DFT results

1. lisitsynite (KBSi2O6), -3% uniaxial strain along [001]: r²SCAN strain energy 5.123 meV atom⁻¹, uniaxial stress σ (positive in tension) -4.423 GPa
2. alpha-germanium telluride (No. 160): r2SCAN+rVV10 bulk modulus B0 37 GPa [experiment: bulk modulus = 36.7 GPa (resonant ultrasound spectroscopy at room temperature)]
3. α-beryllium sulfate: PBEsol c33 91.96 GPa, c44 33.65 GPa, Poisson's ratio (Hill) 0.114, isotropic aggregate VP 5.576 km/s, isotropic aggregate VS 3.680 km/s, θD from elastic constants 525.7 K
4. Ba2SrSn3O9 (No. 65): MACE-MPA-0 (machine-learned potential) formation enthalpy -2.3 eV/atom
5. ordered Ga0.25Al0.75Sb0.5As0.5 (No. 160): rSCAN mean atomic volume 26 Å^3/atom
6. HfZr2O6 (No. 71): PBEsol mean atomic volume 11 Å^3/atom
7. β-tin (No. 141): optB88-vdW (remark: doubtful) energy difference ΔE with respect to the Pm-3m phase -32.70 meV atom⁻¹
8. FeRuCo6Si8 (No. 146): PBEsol net magnetization 0.1 Bohr magnetons per atom
9. TaCrAl10 (No. 149): PET-OMat-S (machine-learned potential) bulk modulus B0 99 GPa
10. In4BP5 (No. 8): PET-OMAD-S (machine-learned potential) θD from elastic constants 324.0 K
11. ordered Sn0.5Ge0.5TiO4 (No. 47): PBEsol CBM effective mass 0.52 m_e
12. ordered GeS0.125Se0.875 (No. 6), -2.4% biaxial strain in the (001) plane: rev-vdW-DF2 strain energy 9.093 meV atom⁻¹, average in-plane stress (tensile positive) -2.682 GPa
13. ordered Ba0.5Sr0.5TiO3 (No. 225), +1.5% biaxial strain in the (001) plane: r²SCAN strain energy 5.744 meV atom⁻¹, average in-plane stress (tensile positive) 5.111 GPa
14. Co3Pt2Ni3 (No. 115), -2% biaxial strain in the (001) plane: CHGNet 0.3.0 (machine-learned potential) strain energy 4.153 meV atom⁻¹, average in-plane stress (tensile positive) -2.770 GPa
15. YInGeSiO7 (No. 1), -1% biaxial strain in the (001) plane: PBEsol CBM effective mass 0.39 m_e
16. Sc2InN3 (No. 71), -1.2% uniaxial strain along [100]: SevenNet-l3i5 (machine-learned potential) mean atomic volume 12 Å^3/atom